First-principles data

AlB2-type TiB2 in P6/mmm | PBE | volume 8.6 Å³ per atom [experiment: volume = 8.59 Å³/atom (diffraction)]
CoLuC₂ in Amm2 | PBE | volume 11.5 Å³ per atom
MnAgRbO₃ in P2₁/m | r²SCAN+U | volume 16.3 Å³ per atom
Pd₃BrCl₅ in Cm | r²SCAN+rVV10 | volume 23.6 Å³ per atom
VRb₂O₃ in Cmcm | r²SCAN+U | volume 17.0 Å³ per atom
Hg₅O₄I₂ in C2/m | r²SCAN+D4 | volume 25.2 Å³ per atom
Ni₂Lu₄C₅ in Pmm2 | r2SCAN | volume 13.1 Å³ per atom
Pb₄RhCs₂ in I4/mcm | r2SCAN | volume 43.3 Å³ per atom